First-principles data

compound  space group  system  measured  functional  remark  result
BaSrMg2SiGe  Imm2  -  -  optB86b-vdW  doubtful: it includes the strain energy of another functional's geometry  formation energy -0.5 eV per atom
1T-TiS2  P-3m1  -  volume = 18.96 Å³/atom (diffraction)  r2SCAN+D3(BJ)  -  volume 19 Å³ per atom
Cd3Sn3Se2Te4  C2/m  on the lattice of Pb3Sn3Se2Te4  -  HSE06  doubtful  calculated band gap 0.3 eV
MgCdSn2P2As2  P1  -  -  r²SCAN  -  calculated band gap 0.9 eV
Sr2CaO3  P-3m1  +1% biaxial strain in the (0001) plane  -  GGA-PBEsol  -  lowest optical phonon at the zone centre (negative if imaginary) 97.72 cm⁻¹; mean lattice thermal conductivity at 300 K 6.032 W/(m K); lattice thermal conductivity across the c axis at 300 K 6.053 W/(m K); lattice thermal conductivity along the c axis at 300 K 5.990 W/(m K); mean lattice thermal conductivity at 300 K with a single isotope of each element 6.050 W/(m K)
Ga2SbS4  I4/m  -  -  GGA-PBEsol  -  shear modulus (Hill average) 14.82 GPa; Young's modulus (Hill average) 36.87 GPa; elastic constant C11 53.00 GPa; elastic constant C12 -0.76 GPa; elastic constant C13 6.34 GPa; elastic constant C33 98.51 GPa
HfV3C4  Pm-3m  -  -  PET-OMAD-S (machine-learned potential)  -  volume 10 Å³ per atom
Ti3Pt3Ge2Pb  I-4m2  -  -  LDA (VWN)  doubtful  electron effective mass 0.58 electron masses